Q: What does vdW-DF-cx give for the point defect Ge_Sn (4-fold site) in orthorhombic Ba-Ir-Sn compound BaIr₂Sn₂ (Cmme, #67) (site fraction 1/12)?
A: The electronic DOS in a window of about ±0.4 eV centered on the Fermi energy is 0.598 states/eV per atom.

Task: estimate the DFT (r2SCAN) result for the (110) surface of cubic Sc-Rh-Co-In compound ScRhCoIn (F4̄3m, #216) (slab thickness = 4.4 Å).
Answer: ⟨dNN⟩ 2.481 Å, extent of the slab's atomic coordinates along the surface normal 2.643 Å and shortest nearest-neighbor distance 2.376 Å

Q: What does DFT (r2SCAN) give for monoclinic sodium gallium iodide (Na₄GaI₅) (C2/m, #12)?
A: The directional harmonic mean hole mass ⟨1/mh*⟩⁻¹ is 1.095 m_0.

Task: estimate the hybrid DFT (HSE06) result for the point defect Hf_Pb in massicot (lead(II) oxide) (site fraction 1/16).
Answer: theoretical largest energy gap near the Fermi level 1.842 eV and theoretical E_gap (HOMO-LUMO) 0.837 eV
Measurements on undoped PbO (massicot, Pbcm) find a band gap of 2.8 eV.

Task: estimate the DFT (r2SCAN) result for Li substituting for In in delafossite AgInO2 (R-3m) (1 in 7).
Answer: theoretical largest energy gap near the Fermi level 1.272 eV and theoretical E_gap (HOMO-LUMO) 0.000 eV
Experiment gives undoped AgInO2 (R-3m) an optical gap of 1.9 eV (optical onset).

Task: estimate the hybrid DFT (HSE06) result for As substituting for Te (site 4 of 4) in NbMo2ReTe8 (Pmm2) (1 in 32) (remark: doubtful: it includes the strain energy of another functional's geometry).
Answer: ΔE_sub 1.00 eV

Q: What does hybrid DFT (HSE06) give for Ag substituting for Cu in Y5CuTe4 (I4/m) (1 in 4)?
A: The electronic DOS in a window of about ±0.4 eV centered on the Fermi energy is 0.426 states/eV per atom.

Q: What does DFT (PBEsol) give for Ca2AgGa6Sn (C222)?
A: The lattice parameter along the a axis is 6.121 Å, the unit cell dimension b is 6.126 Å and the lattice parameter c is 10.93 Å.